According to r2SCANh, NbGe32Si31 [P-43m, #215] (remark: the magnetic order is undecided) has a largest atomic moment of 0.58 μB and a magnetisation of 0.01 T.
At the r2SCAN level, Y3Fe2Ga3O12 [Ia-3d, #230] shows a largest atomic moment of 3.97 μB, a magnetisation of 0.00 T and a lead of parallel spins over the best other order of -15 meV per magnetic atom.
According to r2SCAN, Nb2Mn3Ir [P63/mmc] has a largest atomic moment of 3.07 μB, a magnetisation of 0.00 T, a size of the spin polarisation at Fermi level of 0.00 % and a lead of parallel spins over the best other order of -185 meV per magnetic atom.
According to HSE06, NpTi2O6 [C2/m, #12] (remark: the magnetic order is undecided) has a largest atomic moment of 2.63 μB, a magnetisation of 0.00 T and a lead of parallel spins over the best other order of 0.0 meV per magnetic atom.
According to r2SCAN, Mn2Ga2Sn [C2/m, #12] has a largest atomic moment of 3.37 μB, a magnetisation of 0.00 T, a size of the spin polarisation at Fermi level of 0.00 % and a lead of parallel spins over the best other order of -100 meV per magnetic atom.
At the HSE06 level, NaV3O7 [Pnma, #62] shows a largest atomic moment of 0.68 μB, a magnetisation of 0.00 T and a lead of parallel spins over the best other order of -3 meV per magnetic atom.
According to r2SCAN, MnRh6In5 [Cmmm, #65] (remark: the magnetic order is undecided) has a largest atomic moment of 4.15 μB, a magnetisation of 0.00 T, a size of the spin polarisation at Fermi level of 0.00 % and a lead of parallel spins over the best other order of 0.0 meV per magnetic atom.
At the r2SCAN+rVV10 level, Y2OBr2 [C2/m, #12] (remark: the magnetic order is undecided) shows a largest atomic moment of 0.12 μB, a magnetisation of 0.09 T and a size of the spin polarisation at Fermi level of 13 %.
At the r2SCAN+U level, AlTi2O4 [Fd-3m] shows a largest atomic moment of 0.94 μB, a magnetisation of 0.00 T and a lead of parallel spins over the best other order of -30 meV per magnetic atom.
At the r2SCAN level, Cu3Au-type Mn3Ge (remark: the magnetic order is undecided) shows a largest atomic moment of 3.52 μB, a magnetisation of 0.00 T, a size of the spin polarisation at Fermi level of 0.00 % and a lead of parallel spins over the best other order of -117 meV per magnetic atom. As measured, Mn3Ge (Pm-3m) has an ordered moment of 0.87 μB (powder, for Mn, saturation magnetisation per Mn). As measured, Mn3Ge (D0_22, I4/mmm) has a saturation magnetisation of 0.09 T (298 K).
According to r2SCAN+D4, TaWSe4 [P-6m2, #187] (remark: the magnetic order is undecided) has a largest atomic moment of 0.35 μB, a magnetisation of 0.06 T, a size of the spin polarisation at Fermi level of 31 % and a lead of parallel spins over the best other order of 0.0 meV per magnetic atom.
According to r2SCAN+rVV10, MgMnF5 [C2/c] (remark: the magnetic order is undecided) has a largest atomic moment of 3.21 μB, a magnetisation of 0.00 T and a lead of parallel spins over the best other order of -1 meV per magnetic atom.